- tetragonal Mg4AuTl in No. 97: PET-OMat-S (machine-learned potential) (remark: without LO-TO splitting) ω_max(Γ) 246 cm⁻¹
- trigonal Ga7AlS8 in No. 156, uniaxial strain ε = +0.5% along [11-20]: PET-MAD-S 1.6+D3(BJ) (machine-learned potential) (remark: without LO-TO splitting) ω_max(Γ) 445 cm⁻¹
- monoclinic La4N2Te3 in No. 15: hybrid DFT (HSE06) (remark: without LO-TO splitting) ω_max(Γ) 506 cm⁻¹
- trigonal ZrSn2S3Se3 in No. 156, uniaxial strain ε = +0.75% along [11-20]: PET-MAD-S 1.6+D3(BJ) (machine-learned potential) (remark: without LO-TO splitting) ω_max(Γ) 334 cm⁻¹
- tetragonal Tl4BiSb3 in No. 139: DFT (LDA) (remark: without LO-TO splitting) ω_max(Γ) 87 cm⁻¹
- Ga2Al2P3As in R3m: DFT (r2SCAN) (remark: without LO-TO splitting) ω_max(Γ) 461 cm⁻¹
- cubic Ca2AgSb in No. 225: DFT (PBEsol) (remark: without LO-TO splitting) ω_max(Γ) 174 cm⁻¹
- tetragonal Ta3Cr2 in No. 139: DFT (PBEsol) (remark: without LO-TO splitting) ω_max(Γ) 276 cm⁻¹
- tetragonal Hf3In2Al in No. 123: DFT (PBEsol) (remark: without LO-TO splitting) ω_max(Γ) 299 cm⁻¹
- orthorhombic RbNaAuBi in No. 40: hybrid DFT (HSE06) (remark: without LO-TO splitting) ω_max(Γ) 152 cm⁻¹
- tetragonal Ba2SrCaCu in No. 123: DFT (PBEsol) (remark: without LO-TO splitting) ω_max(Γ) 184 cm⁻¹
- Ti3Mn in Immm, at 3 GPa: PET-OMAD-S (machine-learned potential) (remark: without LO-TO splitting) ω_max(Γ) 297 cm⁻¹
- tetragonal HfPdAgSi2 in No. 119: PET-OMat-S (machine-learned potential) (remark: without LO-TO splitting) ω_max(Γ) 523 cm⁻¹
- trigonal Ba3OS2 in No. 164, [1-100] axis strained by +2.4%, remaining dimensions unchanged: hybrid DFT (HSE06) (remark: without LO-TO splitting) ω_max(Γ) 296 cm⁻¹
- rhombohedral GaAlAs2 in No. 160: DFT (PBEsol) (remark: without LO-TO splitting) ω_max(Γ) 370 cm⁻¹
- rhombohedral NaIH6 in No. 166: vdW-DF-C09 (remark: without LO-TO splitting) ω_max(Γ) 1533 cm⁻¹
- trigonal Pt3TeSSe4 in No. 156, biaxially strained by -1% in the (0001) plane: rVV10 (remark: without LO-TO splitting) ω_max(Γ) 273 cm⁻¹
- orthorhombic Ca2MgSe3 in No. 71: PET-MAD-S 1.6 (machine-learned potential) (remark: without LO-TO splitting) ω_max(Γ) 227 cm⁻¹
- rhombohedral Sr2RhGa in No. 160: DFT (PBEsol) (remark: without LO-TO splitting) ω_max(Γ) 222 cm⁻¹
- tetragonal Cs2AsF5 in No. 107: DFT (r2SCAN) (remark: without LO-TO splitting) ω_max(Γ) 602 cm⁻¹
- Mg2ZrIn in P4/mmm: hybrid DFT (HSE06) (remark: without LO-TO splitting) ω_max(Γ) 272 cm⁻¹
- trigonal Ga2AlPAs2 in No. 156: DFT (r2SCAN) (remark: without LO-TO splitting) ω_max(Γ) 416 cm⁻¹
- trigonal TlGeSbBr6 in No. 149: DFT (PBEsol) (remark: without LO-TO splitting) ω_max(Γ) 178 cm⁻¹
- tetragonal Ti2PdRhZn2In2 in No. 115: DFT (r2SCAN) (remark: without LO-TO splitting) ω_max(Γ) 246 cm⁻¹
- tetragonal SrAuCuGe2 in No. 119, biaxially strained by +0.75% in the (001) plane: HSE12 (remark: without LO-TO splitting) ω_max(Γ) 227 cm⁻¹
- hexagonal CaTe (calcium telluride) in No. 194: DFT (PBEsol) (remark: without LO-TO splitting) ω_max(Γ) 251 cm⁻¹
- rhombohedral LiRuF6 in No. 148: DFT (PBEsol) (remark: without LO-TO splitting) ω_max(Γ) 654 cm⁻¹
- rhombohedral SrCdS2O8 in No. 148, lattice parameters set to SrMgS2O8 values: DFT (PBEsol) (remark: without LO-TO splitting) ω_max(Γ) 1161 cm⁻¹
- YClBr2 in C2/m, +2.25% biaxial strain in the (001) plane, other dimensions held: PET-MAD-S 1.6+D3(BJ) (machine-learned potential) (remark: without LO-TO splitting) ω_max(Γ) 259 cm⁻¹
- rhombohedral Pb4CdSTe4 in No. 166, biaxially strained by +1.6% in the (0001) plane: DFT (PBEsol) (remark: without LO-TO splitting) ω_max(Γ) 180 cm⁻¹
- rhombohedral Sb2Te3 in R-3m, +1.2% shear strain between [11-20] and [0001]: r2SCAN+D3(BJ) (remark: without LO-TO splitting) ω_max(Γ) 174 cm⁻¹; vs experiment: unstrained Sb2Te3 (rhombohedral, R-3m): highest zone-centre phonon = 165 cm⁻¹ (Raman spectroscopy)
- orthorhombic TiCuB in No. 63, biaxially strained by -2.25% in the (001) plane: DFT (r2SCAN) (remark: without LO-TO splitting) ω_max(Γ) 835 cm⁻¹